First-principles data

Ge3As4 (space group P31c)
functional: PBEsol
lattice constant a: 10.31 Å
lattice constant c: 7.380 Å

ordered Ge0.25Si0.75 (space group P2/m, No. 10), P incorporated on the Si sublattice (P_Si) (next to 1 Ge and 3 Si), 1 in 24
functional: r2SCAN
lattice constant a: 6.698 Å
lattice constant b: 3.888 Å
lattice constant c: 6.701 Å
mean distance from the doped site to its 4 nearest neighbours: 2.368 Å
change in volume per atom: -0.682 %

AlB2-type niobium diboride (space group P6/mmm, No. 191)
functional: r2SCAN
lattice constant a: 3.101 Å
lattice constant c: 3.325 Å
experimental value: a = 3.089, c = 3.303 Å (AlB2 type (C32), ideal composition, X-ray diffraction)

TaSnS2Se2 (space group Pm, No. 6), Cl incorporated on the Se sublattice (Cl_Se) (next to 2 Sn and 1 Ta), 1 in 8
functional: r²SCAN+D3(BJ)
lattice constant a: 5.928 Å
lattice constant b: 3.629 Å
lattice constant c: 6.671 Å
mean distance from the doped site to its 3 nearest neighbours: 2.757 Å
change in volume per atom: 0.194 %

cubic perovskite barium lithium hydride
functional: PBEsol
lattice constant a: 3.951 Å
experimental value: a = 4.023 Å (cubic inverse perovskite, powder, diffraction)

Ga2OSTe (space group Imm2), I substituting for Te (site 2 of 2), 1 in 6
functional: PBEsol
lattice constant a: 6.774 Å
lattice constant b: 6.997 Å
lattice constant c: 9.318 Å
mean distance from the doped site to its 2 nearest neighbours: 2.703 Å
change in volume per atom: 2.021 %

corundum-type chromium sesquioxide
functional: PBEsol
lattice constant a: 4.847 Å
lattice constant c: 13.74 Å
experimental value: a = 4.96, c = 13.59 Å (corundum)

Janus SnSSe (space group P3m1)
functional: PBE+D3(BJ)
lattice constant a: 3.749 Å
lattice constant c: 5.892 Å

Mg3SeTe2 (space group C2/m)
functional: r2SCAN
lattice constant a: 21.26 Å
lattice constant b: 4.096 Å
lattice constant c: 7.097 Å
density: 4.639 g/cm³
mean distance to the nearest neighbour: 2.846 Å
β of the conventional cell: 109.4 °

molybdenum monophosphide (space group Amm2, No. 38), under +2% of biaxial strain in the (10-10) plane
functional: PBE
lattice constant a: 3.259 Å
lattice constant b: 3.306 Å
lattice constant c: 5.530 Å

indium(II) selenide, atomically thin sheet
functional: r2SCAN
lattice constant a: 4.056 Å
lattice constant b: 11.14 Å
height between the outermost atoms: 3.358 Å

matlockite-type SrFCl (space group P4/nmm, No. 129)
functional: r2SCAN
lattice constant a: 4.128 Å
lattice constant c: 6.981 Å
experimental value: a = 4.11 Å (E0_1 type)

marcasite-type iron diselenide (space group Pnnm, No. 58), Ir incorporated on the Fe sublattice (Ir_Fe), 1 in 8
functional: PBEsol
lattice constant a: 4.768 Å
lattice constant b: 5.737 Å
lattice constant c: 3.586 Å
mean distance from the doped site to its 6 nearest neighbours: 2.449 Å
change in volume per atom: 2.651 %

Se5S (space group C2), P substituting for Se (site 1 of 3), 1 in 30
functional: PBE+D3(BJ)
lattice constant a: 12.05 Å
lattice constant b: 4.120 Å
lattice constant c: 6.919 Å
mean distance from the doped site to its 2 nearest neighbours: 2.246 Å
change in volume per atom: -2.039 %

BaPd2PAs (space group P4mm, No. 99), Sr incorporated on the Ba sublattice (Sr_Ba), 25% Sr
functional: PBEsol
lattice constant a: 4.259 Å
mean distance from the doped site to its 16 nearest neighbours: 3.426 Å

ordered GeSe0.5Te0.5 (space group Cm, No. 8), under -1% of biaxial strain in the (010) plane ({11-20} on the underlying hexagonal axes)
functional: PBEsol
lattice constant a: 7.115 Å
lattice constant b: 4.057 Å
lattice constant c: 6.908 Å

Pb3SiC2, atomically thin sheet
functional: PBEsol
lattice constant a: 3.354 Å
height between the outermost atoms: 8.905 Å

Bi2OS2, Sn incorporated on the Bi sublattice (Sn_Bi) (4-fold site) in a sheet, 1 in 8
functional: PBEsol
lattice constant a: 3.892 Å
height between the outermost atoms: 11.27 Å
mean distance from the doped site to its 4 nearest neighbours: 2.236 Å
change in area per atom: -1.178 %

face-centered cubic gold, substitutional In (In_Au), 6.25% In
functional: LDA
lattice constant a: 4.061 Å
mean distance from the doped site to its 12 nearest neighbours: 2.875 Å
change in volume per atom: 1.163 %

Zn3S2Se (space group R3m, No. 160)
functional: PBEsol
lattice constant a: 3.850 Å
lattice constant c: 28.42 Å
density: 4.631 g/cm³
mean distance to the nearest neighbour: 2.338 Å
shortest distance between two atoms: 2.312 Å

Ni3Sb (space group Pmmn, No. 59)
functional: PBE
lattice constant a: 4.284 Å
lattice constant b: 5.332 Å
lattice constant c: 4.545 Å
density: 9.528 g/cm³
mean distance to the nearest neighbour: 2.591 Å
shortest distance between two atoms: 2.585 Å
experimental value: a = 4.301, b = 5.35, c = 4.526 Å (diffraction, on the paper's own axes)

Hf2CSi (space group Pmn2_1, No. 31)
functional: PBEsol
lattice constant a: 3.198 Å
lattice constant b: 7.077 Å
lattice constant c: 5.453 Å
density: 10.69 g/cm³
mean distance to the nearest neighbour: 2.348 Å
shortest distance between two atoms: 2.208 Å

MoNiSi (space group F-43m, No. 216)
functional: PBE
lattice constant a: 5.600 Å
density: 6.910 g/cm³
mean distance to the nearest neighbour: 2.425 Å
shortest distance between two atoms: 2.425 Å

YSc3InN5 (space group I4mm, No. 107), C incorporated on the N sublattice (C_N) (next to 2 Sc and 4 Y), 1 in 25
functional: PBEsol
lattice constant a: 3.260 Å
lattice constant c: 22.97 Å
mean distance from the doped site to its 6 nearest neighbours: 2.351 Å
change in volume per atom: 0.469 %

ScIrAs (space group P-62m, No. 189), S incorporated on the As sublattice (S_As) (next to 6 Ir and 3 Sc), 11.1% S
functional: r2SCAN
lattice constant a: 6.510 Å
lattice constant c: 4.053 Å
mean distance from the doped site to its 9 nearest neighbours: 2.638 Å
change in volume per atom: 0.447 %

InGaS2 (space group R3m), Pb substituting for In, 1 in 7
functional: PBE+D3(BJ)
lattice constant a: 3.749 Å
lattice constant c: 23.73 Å
mean distance from the doped site to its 4 nearest neighbours: 2.708 Å
change in volume per atom: 1.629 %

B2 iron rhodium
functional: PBEsol
lattice constant a: 2.963 Å
experimental value: a = 2.99 Å (CsCl-type, powder, 298 K, 52.0 at.% Rh, annealed, faint traces of fcc phase, X-ray diffraction)

Ga3AlN4 (space group Pm), C substituting for N (site 1 of 4), 6.25% C
functional: PBE
lattice constant a: 5.216 Å
lattice constant b: 3.202 Å
lattice constant c: 5.549 Å
mean distance from the doped site to its 4 nearest neighbours: 1.975 Å
change in volume per atom: 0.929 %

ordered Ga0.5Al0.5As (space group Cm, No. 8), Se incorporated on the As sublattice (Se_As) (site 1 of 4), under -0.8% of biaxial strain in the (100) plane ({0001} on the underlying hexagonal axes), 25% Se
functional: PBEsol
remark: doubtful
lattice constant a: 15.05 Å

disodium metasilicate (space group Cmc2_1, No. 36), N incorporated on the O sublattice (N_O) (4-fold site), 1 in 18
functional: LDA
lattice constant a: 10.38 Å
lattice constant b: 5.999 Å
lattice constant c: 4.784 Å
mean distance from the doped site to its 2 nearest neighbours: 1.709 Å
change in volume per atom: 0.882 %

β-Sn3N4 (space group P63/m), Al substituting for Sn, 1 in 12
functional: r2SCAN
lattice constant a: 8.804 Å
lattice constant c: 3.402 Å
mean distance from the doped site to its 4 nearest neighbours: 1.889 Å
change in volume per atom: -2.167 %

β-Ge3N4 (space group P63/m), Sb substituting for Ge, 1 in 12
functional: r2SCAN
lattice constant a: 8.112 Å
lattice constant c: 3.133 Å
mean distance from the doped site to its 4 nearest neighbours: 2.043 Å
change in volume per atom: 2.962 %